Task: estimate the r2SCAN meta-GGA result for SnInTi₆ in Pm3̄, No. 200.
Answer: theoretical E_gap 0.00 eV

Task: estimate the HSE06 hybrid DFT result for HgK₃F₇ in Cm, No. 8.
Answer: theoretical E_gap 1.36 eV

Q: What does HSE06 hybrid DFT give for Cr₂Ca₃Ba₃N₈ in P2₁2₁2₁, No. 19?
A: The theoretical E_gap is 2.64 eV.

Q: What does r2SCAN meta-GGA give for AuIrHf₂ in P4/mmm, No. 123?
A: The theoretical E_gap is 0.00 eV.

Task: estimate the HSE06 hybrid DFT result for Ti₄La₄BaO₁₅ in P3c1, No. 158.
Answer: theoretical E_gap 4.54 eV
In experiments on Ti4La4BaO15 (P-3c1), the band gap is 3.85 eV (powder, diffuse reflectance onset).

Task: estimate the r2SCAN meta-GGA result for Zn₃Cr₄V₂C₃ in C2/c, No. 15.
Answer: theoretical E_gap 0.00 eV

Task: estimate the r2SCAN meta-GGA result for Ga₃NiSr₄ in Pmm2, No. 25.
Answer: theoretical E_gap 0.00 eV

Task: estimate the HSE06 hybrid DFT result for LiPrW2O8 in P-1 (remark: 4f levels left out).
Answer: theoretical E_gap 5.02 eV

Task: estimate the r2SCAN meta-GGA result for GaSc₂As in Cmcm, No. 63.
Answer: theoretical E_gap 0.00 eV

Task: estimate the HSE06 hybrid DFT result for MnP₂S₆ in R3, No. 146.
Answer: theoretical E_gap 1.07 eV

Q: What does r2SCAN meta-GGA give for LaOsO5 in C2/c?
A: The theoretical E_gap is 0.59 eV.

Task: estimate the HSE06 hybrid DFT result for Rb2HgCl4 in P21/m.
Answer: theoretical E_gap 4.08 eV

Q: What does GW (G₀W₀@r2SCAN) give for NiNaIO₆ in P312, No. 149?
A: The theoretical E_gap is 3.02 eV.

Task: estimate the HSE06 hybrid DFT result for TaCrO₄ in Cmmm, No. 65.
Answer: theoretical E_gap 2.68 eV
Experimentally, TaCrO4 (alloy, P42/mnm) has a band gap of 2.82 eV (UV-vis diffuse reflectance).

Task: estimate the HSE06 hybrid DFT result for CrBi₂Tl₃Se₆ in C2/m, No. 12.
Answer: theoretical E_gap 0.66 eV

Q: What does HSE06 hybrid DFT give for Zr₅CN₄ in I4/m, No. 87?
A: The theoretical E_gap is 0.00 eV.

Q: What does r2SCAN+rVV10 give for CoSCl in Pmmn, No. 59?
A: The theoretical E_gap is 0.18 eV.

Task: estimate the HSE06 hybrid DFT result for Be₂MgSe₃ in Cc, No. 9.
Answer: theoretical E_gap 3.55 eV

Task: estimate the HSE06 hybrid DFT result for Sr2MnCrCmO7 in I4mm.
Answer: theoretical E_gap 0.00 eV

Task: estimate the HSE06 hybrid DFT result for monoclinic Na₄P₄O₁₂·4H₂O.
Answer: theoretical E_gap 7.19 eV

Task: estimate the GW (G₀W₀@r2SCAN) result for NiMg₆O₈ in Fm3̄m, No. 225.
Answer: theoretical E_gap 4.08 eV

Q: What does HSE06 hybrid DFT give for ReOF₄ in C2/c, No. 15?
A: The theoretical E_gap is 3.07 eV.

Q: What does HSE06 hybrid DFT give for Cs(H3PO4)(H2PO4) in P21/c?
A: The theoretical E_gap is 7.45 eV.

Q: What does r2SCAN meta-GGA give for LaTc2Si2B in P4/mmm?
A: The theoretical E_gap is 0.00 eV.